Calculated properties

ordered Sc2Ge0.75Si0.25Te in R-3m by DFT-r2SCAN -> color coordinate L* 69, CIELAB a* 4, CIELAB b* (+ yellow, − blue) 0.00, C* (CIELAB color) 4
silicon arsenide in R-3m by DFT-HSE06 -> calculated E_g 1.07 eV; vs measured: SiAs (C2/m): band gap 1.45 eV (powder, diffuse reflectance)
LaPd3Pt2 intermetallic in P6/mmm by DFT-r2SCAN -> real part ε_1 of the complex permittivity for 633 nm light -4.8, imaginary part of the relative permittivity at 633 nm 26
La4CNCl2 in P2/m by DFT-r2SCAN -> imaginary part of the interband dielectric function at 3 eV 3.3, imaginary part of the interband dielectric function at 5 eV 5.3